Computed values

Mn3AlTe6 (space group #6), at 4.5 GPa; PBEsol; spin polarization near the Fermi level -15.90 %; maximum local spin moment 3.289 μ_B
pyrochlore Lu2V2O7 (space group #227); r2SCAN; spin polarization near the Fermi level 99.98 %; maximum local spin moment 1.012 μ_B; vs measured: ordered moment = 0.95 μB (powder, for V, 5 K, SQUID saturation moment per V)
CrCo2 (space group #62), in the unit cell of CrRh2; r2SCAN; spin polarization near the Fermi level 6.94 %; maximum local spin moment 2.963 μ_B
CuCrO4 (space group #63), -0.8% [100] uniaxial strain; PBEsol; spin polarization near the Fermi level -49.09 %; maximum local spin moment 0.575 μ_B; energy relative to the unstrained structure 0.353 meV/atom; uniaxial stress σ (positive in tension) -1.204 GPa
VTe2 (space group #186), +2.25% (0001) biaxial strain; rev-vdW-DF2; spin polarization near the Fermi level 26.90 %; maximum local spin moment 0.988 μ_B; energy relative to the unstrained structure 4.971 meV/atom; mean in-plane stress σ_∥ (positive = tensile) 1.351 GPa
Ba2CoB2O6 (space group #166), +2.4% (0001) biaxial strain; LDA; spin polarization near the Fermi level -99.94 %; maximum local spin moment 2.517 μ_B
Co2Ga2Se5 (space group P-3m1), at 1.5 GPa; v2-sregTM; spin polarization near the Fermi level 99.19 %; maximum local spin moment 1.122 μ_B
Ti3Co4 (space group #139); PBEsol (remark: doubtful: two programs disagree under PBEsol); spin polarization near the Fermi level -46.17 %